First-principles data

Ga3Al3P5As in P3m1 by GFN1-xTB (tight binding) => isotropic shear modulus μ (Hill approximation) 33.61 GPa, Hill-averaged Young's modulus 85.29 GPa, elastic stiffness constant C<sub>11</sub> 114.4 GPa, elastic stiffness constant C<sub>12</sub> 42.84 GPa, elastic stiffness constant C<sub>13</sub> 26.07 GPa, elastic stiffness constant C<sub>33</sub> 134.5 GPa
zinc-blende ScN in F-43m by PET-MAD-S 1.6 (machine-learned potential) => bulk elastic modulus 136 GPa [observed: ScN (Fm-3m): bulk modulus = 221 GPa (powder, synchrotron XRD in a diamond anvil cell to 53.9 GPa)]
SbNbC2 in P63mc by PBEsol (remark: doubtful: it relaxed to a cell whose proportions differ from the given one's by over 8%) => volume per atom 17.9 Å^3/atom
ZrSi3C2Ge2 in P3m1 by PBE => ΔH<sub>f</sub> 0.08 eV atom⁻¹
ordered W<sub>0.5</sub>Mo<sub>0.5</sub>Se<sub>2</sub> in P-6m2, +3.6% biaxial strain parallel to (0001), zero out-of-plane strain by r2SCAN+rVV10 => calculated band gap 0.53 eV [observed: W0.5Mo0.5Se2 (monolayer, P63/mmc): optical gap = 1.57 eV (monolayer, 300 K, photoluminescence)]
BaSrZr<sub>2</sub>O<sub>6</sub> in Pmm2, -3% uniaxial strain parallel to [001] by PBEsol => volume per atom 14.1 Å^3/atom
Al12 Mo1 Ta1 Ti2 in No. 123 by EAM (force field) (remark: doubtful: it relaxed to a cell whose proportions differ from the given one's by over 8%; without LO-TO splitting) => highest optical phonon frequency at Γ 285 cm⁻¹
Ge2ZrSiN4 in I-4 by r2SCAN (remark: doubtful) => ΔH<sub>f</sub> -0.25 eV atom⁻¹
ReMo3S7Te in Cm, no. 8, +2.25% biaxial strain parallel to (100) by revTPSS => calculated band gap 0.00 eV
CsCl-type CoFe by r2SCAN => density of states within about 0.2 eV of the Fermi energy 0.339 states/eV per atom, spin polarization ratio near the Fermi energy -17.13 %, isotropic shear modulus μ (Hill approximation) 116.8 GPa, Hill-averaged Young's modulus 292.6 GPa, elastic stiffness constant C<sub>11</sub> 307.1 GPa, elastic stiffness constant C<sub>12</sub> 142.0 GPa
Ga<sub>6</sub>N<sub>5</sub>P in P3m1 by PBEsol => mass per unit volume 5.705 g cm⁻³, avg. NN distance r<sub>NN</sub> 1.979 angstrom, unit-cell edge length a 3.272 angstrom, cell length c 16.30 angstrom, first-shell ⟨d⟩ at the Ga site 1.976 angstrom
CBTSe (BaCu<sub>2</sub>SnSe<sub>4</sub>) in Ama2 by MACE-MPA-0 (machine-learned potential) => volume per atom 27.3 Å^3/atom [observed: volume = 26.37 Å³/atom (298 K, diffraction)]